Computed values

With PBEsol, we obtain for CuInSn in #129 a formation energy per atom of -0.03 eV atom⁻¹.
With r2SCAN, we obtain for FeRu$_3$Ga$_{12}$ in #38 (+3.6% (001) biaxial strain, out-of-plane dimension fixed) a strain energy E$_s$ of 35.07 meV/atom and a ⟨σ$_∥$⟩ (tension positive) of 8.393 GPa.
With PET-MAD-S 1.6 (machine-learned potential), we obtain for ordered Mg$_{0.6}$Hg$_{0.4}$Te in #160 (at p = 1 GPa) a lowest zone-center optical phonon frequency (negative if imaginary) of 15.73 1/cm.
With HSE06, we obtain for CdZn3S3Te in Cm a theoretical band gap of 1.21 eV.
With PBEsol, we obtain for CaHfN$_2$ in #122 a K$_0$ of 84 GPa.
With PET-MAD-S 1.6 (machine-learned potential), we obtain for TlKF$_2$ in #166 a single-crystal elastic constant C44 of 21.91 GPa, a VRH Poisson's ratio of 0.308, an isotropic aggregate V$_P$ of 3.112 km/s, a S-wave velocity of the polycrystalline material of 1.641 km/s and a Debye temperature derived from elastic moduli of 200.5 K.
Calculations on ordered Ta$_{0.75}$Nb$_{0.25}$Pd$_2$ in #12 with PET-OMat-S (machine-learned potential) yield a lowest zone-center optical phonon frequency (negative if imaginary) of 91.16 1/cm.
With HSE06, we obtain for MoCuAl in #69 a lowest zone-center optical phonon frequency (negative if imaginary) of 103.5 1/cm.
With HSE06+D3, we obtain for silicon diselenide in #72 (remark: without LO-TO splitting) a top zone-centre optical mode of 524 1/cm. In experiments on it, the highest zone-centre phonon is 515 cm⁻¹ (bulk chain structure of edge-sharing tetrahedra, Raman).
With M08-HX, we obtain for In4GaAl3Sb8 in P-4m2 a theoretical band gap of 3.16 eV.
Calculations on YNiB$_2$ in #38 (at p = 4 GPa) with PBEsol+DMFT yield a theoretical band gap of 0.00 eV.
Calculations on Sr2PtPd3 in R-3m (+0.8% biaxial strain in the (10-10) plane) with r2SCAN yield a lowest zone-center optical phonon frequency (negative if imaginary) of 77.42 1/cm.